Calculated properties

crystal	space group	case	experiment	theory	remark	result
WSeTe	-	2D slab	-	PW91	doubtful	ionisation energy 5.24 eV
TaNbC2	P-6m2	-1.5% biaxial strain in the (0001) plane	-	WC	-	density of states within about 0.2 eV of the Fermi energy 0.800 states/eV per atom; strain energy Es 11.31 meV/atom; average in-plane stress (σxx + σyy)/2 (tensile > 0) -10.12 GPa
PbRu₂SnO₆	R3	-	-	DFT-LDA	-	E_f -1.34 eV atom⁻¹
Ti7NbN8	C2/m	-	-	DFT (PBEsol)	-	density of states within about 0.4 eV of the Fermi energy 0.415 states/eV per atom
CoNiAl₂	P2/m	+0.75% isotropic strain within the (010) plane	-	WC	-	density of states within about 0.2 eV of the Fermi energy 0.710 states/eV per atom; avg. Fermi velocity vF 3.366 10⁵ m/s; DOS spin polarization near EF -34.28 %; largest single-site spin moment (m_max) 0.666 μ_B
BaPbZr₂O₆	Amm2	-	-	GLLB-SC	doubtful	harmonic mean of the directional hole effective masses 1.874 m0
InGaAlN₃	Cm	+1.2% isotropic strain within the (010) plane	-	revPBE	-	effective mass of electrons 0.15 m0
SnGe₃	P6₃mc	+1% isotropic strain within the (0001) plane	-	DFT (PBEsol)	-	computed energy band gap 0.00 eV
Mg₂Zn₃O₅	R3m	[0001] axis strained uniaxially by -3%	-	mBJ	-	harmonic mean of the directional hole effective masses 1.405 m0
wurtzite aluminium antimonide	P6₃mc	-	AlSb (zincblende, F-43m): band gap 1.58 eV (300 K)	DFT (PBEsol)	-	computed energy band gap 0.95 eV
GeSi₅N₈	Pm	[010] axis strained uniaxially by -1%	-	PET-OMat-S (machine-learned potential)	-	strain energy Es 1.567 meV/atom; uniaxial stress (+ tensile, − compressive) -4.599 GPa
SnTiO3	Pm-3m	on the lattice of SnZrO3	-	DFT (PBEsol)	-	G_Hill 51.20 GPa; E_Hill 127.2 GPa; second-order elastic constant C11 124.1 GPa; second-order elastic constant C12 61.07 GPa; second-order elastic constant C44 70.90 GPa
Cu2AlGaO4	P-3m1	-	CuAl0.5Ga0.5O2 (alloy, R-3m): band gap 2.84 eV (optical absorption)	DFT-LDA	-	computed energy band gap 1.41 eV
PbSi₃C₄	P3m1	[11-20] axis strained uniaxially by +1.5%	-	MACE-MPA-0 (machine-learned potential)	without LO-TO splitting	highest optical phonon frequency at Γ 782 cm^-1
Sr₆SiGeO₂	Imm2	-	-	BLYP+D3(BJ)	-	volume 25.1 Å^3/atom
HfZrO4	Cmmm	+4.5% shear strain between [100] and [010]	-	GW (G0W0 from PBE)	-	computed energy band gap 5.18 eV